{"formula": "tetragonal CuPS3", "sg": "P42/mnm, tetragonal", "case": "+1.2% axial strain in the [001] direction", "xc": "DD-r²SCANH", "calculated smallest direct gap [eV]": 2.539, "experiment": "unstrained CuPS3 (P42/mnm): band gap = 2.2 eV (298 K, UV-vis diffuse reflectance)"}
{"formula": "orthorhombic MgSnAs2", "sg": "Pna21, orthorhombic", "case": "keeping the MgGeAs2 lattice", "xc": "r²SCAN", "calculated smallest direct gap [eV]": 1.597}
{"formula": "trigonal TiSnPtS6", "sg": "P3m1, trigonal", "case": "keeping the HfSnPtS6 lattice", "xc": "LC-ωPBE", "calculated smallest direct gap [eV]": 5.536}
{"formula": "rhombohedral CdInAsS", "sg": "R3m, rhombohedral", "case": "+1.5% uniaxial deformation along [0001], cell otherwise fixed", "xc": "B3PW91", "calculated smallest direct gap [eV]": 0.965}
{"formula": "rhombohedral SnSiO3", "sg": "R-3, rhombohedral", "case": "keeping the ZnSiO3 lattice", "xc": "DD-r²SCANH", "remark": "doubtful: a control may not isolate what it is meant to, or may not be quite as described", "calculated smallest direct gap [eV]": 1.739}
{"formula": "Fr2NaGaCl5F", "sg": "I4mm", "case": "+3.6% shear strain between [110] and [001]", "xc": "DD-r²SCANH", "calculated smallest direct gap [eV]": 6.385}
{"formula": "trigonal GePb2Te3", "sg": "P-3m1, trigonal", "xc": "vdW-DF3-opt1", "calculated smallest direct gap [eV]": 0.621}
{"formula": "tetragonal Pb2AlNbO6", "sg": "I4/m, tetragonal", "xc": "HSE", "calculated smallest direct gap [eV]": 3.739, "hole mass (harmonic mean over directions) [m_e]": 0.425, "shear modulus (Hill average) [GPa]": 98.51, "Young's modulus (Hill average) [GPa]": 251.8, "elastic constant C11 [GPa]": 290.1, "elastic constant C12 [GPa]": 138.7}
{"formula": "cubic CsNa2As", "sg": "Fm-3m, cubic", "xc": "GGA-PBEsol", "calculated smallest direct gap [eV]": 0.577}
{"formula": "w-boron nitride", "case": "[1-100]–[11-20] shear strain: +3.38%", "xc": "HISS", "calculated smallest direct gap [eV]": 10.62, "energy relative to the unstrained cell [meV/atom]": 9.231, "shear stress [GPa]": 15.17, "experiment": "BN (hexagonal (layered), P63/mmc): smallest direct gap = 6.42 eV (film, 300 K, photocurrent excitation spectroscopy)"}
{"formula": "orthorhombic ordered Sc0.5Al0.5N", "sg": "Pmmn, orthorhombic", "case": "+3% uniaxial deformation along [100], cell otherwise fixed", "xc": "WC", "calculated smallest direct gap [eV]": 0.888}
{"formula": "Sc2S3", "sg": "C2/m", "case": "-2.25% uniaxial strain along [010]", "xc": "GGA-PBEsol", "calculated smallest direct gap [eV]": 1.103, "experiment": "unstrained Sc2S3 (Fddd): band gap = 2.78 eV"}
{"formula": "rhombohedral Ba2AuN", "sg": "R3m, rhombohedral", "xc": "HSE", "calculated smallest direct gap [eV]": 1.421}
{"formula": "Pb5SnS4Se2", "sg": "P-3m1", "xc": "LC-ωPBE", "calculated smallest direct gap [eV]": 4.309}
{"formula": "tetragonal SrSnS2", "sg": "P4/mmm, tetragonal", "xc": "SCAN", "calculated smallest direct gap [eV]": 0.165}
{"formula": "tetragonal ordered Si0.5Ge0.1Sn0.4", "sg": "I-4m2, tetragonal", "case": "at 2 gigapascals", "xc": "LDA", "calculated smallest direct gap [eV]": 0.286}
{"formula": "monoclinic BeZn3Se4", "sg": "Pm, monoclinic", "xc": "r²SCAN+D3(BJ)-ATM", "calculated smallest direct gap [eV]": 2.395}
{"formula": "cubic Ba2InPO6", "sg": "Fm-3m, cubic", "case": "+2.25% (001) biaxial strain", "xc": "TASK", "calculated smallest direct gap [eV]": 1.840}
{"formula": "tetragonal ReAlSn", "sg": "I4mm, tetragonal", "xc": "HSE", "calculated smallest direct gap [eV]": 1.552}
{"formula": "rhombohedral lanthanum scandium oxide (LaScO3)", "sg": "R3c, rhombohedral", "case": "keeping the YScO3 lattice", "xc": "LDA", "calculated smallest direct gap [eV]": 4.241, "experiment": "unstrained LaScO3 (Pnma): band gap = 6.0 eV (onset of optical conductivity)"}
{"formula": "tetragonal Ga4BP5", "sg": "I-4, tetragonal", "case": "keeping the Ga4BAs5 lattice", "xc": "HSE", "calculated smallest direct gap [eV]": 2.256}
{"formula": "rhombohedral MgCdZnSe3", "sg": "R3m, rhombohedral", "xc": "HSE", "calculated smallest direct gap [eV]": 2.132}
{"formula": "InAlS3", "sg": "R3m", "case": "+2.25% biaxial strain in the (0001) plane", "xc": "r²SCAN+D3(BJ)", "calculated smallest direct gap [eV]": 2.291}
{"formula": "tetragonal ordered In0.5Al0.5Sb", "sg": "P-4m2, tetragonal", "case": "-1% (001) biaxial strain", "xc": "HSE", "calculated smallest direct gap [eV]": 1.189}